Crystal & Symmetry & Method & Remark & Result & experiment \\
\hline
Gd3AuO6 & P-1 & r2SCAN & - & largest atomic moment 6.86 μB; magnetisation 0.00 T; lead of parallel spins over the best other order -4 meV per magnetic atom & - \\
BaGa₂Te₄ & P422 & r2SCAN & - & electronic permittivity by r2SCAN 7.60 & - \\
FeCr₂N₃ & C2/m & r2SCAN & - & largest atomic moment 3.58 μB; magnetisation 0.00 T; lead of parallel spins over the best other order -194.7 meV per magnetic atom & - \\
NbRuSi₂ & Immm & r2SCAN & - & shear modulus 117 GPa; Young's modulus 298 GPa & - \\
Zn₃WN₄ & Pbca & HSE06 & - & calculated least direct gap 3.66 eV; calculated band gap with spin-orbit coupling 3.66 eV & Zn3WN4 (Pmn21): band gap = 4.0 eV (powder, diffuse reflectance) \\
Tm6Ni13Zn3 & R-3m & r2SCAN & - & volume 15.0 Å³ per atom & - \\
Mn₃Ge₂ & R3̄m & r2SCAN & - & density 6.83 g/cm³; energy above competing phases 64 meV/atom; cohesive energy 3.61 eV/atom; states at Fermi level 0.41 per eV per atom & - \\
BiHf₁₇Sn₆O₄₈ & C2 & r2SCAN & - & energy of formation -3.17 eV per atom & - \\
Ag₄CrF₇ & P2₁ & r2SCAN & the magnetic order is undecided & net moment 0.25 μB per atom & - \\
silicon hexaboride (SiB₆) & R3̄m & r2SCAN & - & net moment 0.00 μB per atom & - \\
(NO₂)IrF₆ & Cmmm & r2SCAN+rVV10 & - & density 4.70 g/cm³; energy above competing phases -51 meV/atom; cohesive energy 3.61 eV/atom & - \\
TaNi₂Ru & P4/mmm & r2SCAN & - & density 12.89 g/cm³; energy above competing phases -5 meV/atom; cohesive energy 6.18 eV/atom; states at Fermi level 0.63 per eV per atom & - \\